## Cd2Mg2SSe3 (P3m1)
LDA results
mean electron effective mass: 0.12 m_e

## C5Ge2Si3 (R3m)
PET-OMAD-S (machine-learned potential) results
formation energy: 0.50 eV/atom

## monoclinic Ca2Si3 (C2/m, monoclinic)
PBEsol results
remark: without LO-TO splitting
highest zone-center phonon frequency: 399 cm-1

## monoclinic Sn3O4 (P2_1/c, monoclinic)
TM results
calculated band gap: 1.79 eV
experimental value: Sn3O4 (P21/c): band gap = 2.46 eV (powder, nanostructure, UV-vis diffuse reflectance)

## monoclinic Be2Li3NaTe4 (Cm, monoclinic)
optPBE-vdW results
formation energy: -0.72 eV/atom

## tetragonal ZnHg2Be2S5 (I-4m2, tetragonal), -3.6% [110] uniaxial strain
r2SCAN results
mean transverse strain: 1.301 %

## rhombohedral ScBaB2O6 (R-3, rhombohedral)
r2SCAN results
lowest optical phonon at the zone centre (negative if imaginary): 23.48 cm⁻¹

## tetragonal Ga2AgZr (P4/mmm, tetragonal)
PBEsol results
density of states within about 0.2 eV of the Fermi level: 0.354 states/eV per atom
shear modulus (Hill average): 57.58 GPa
Young's modulus (Hill average): 148.5 GPa
elastic constant C11: 175.8 GPa
elastic constant C12: 88.23 GPa
elastic constant C13: 88.42 GPa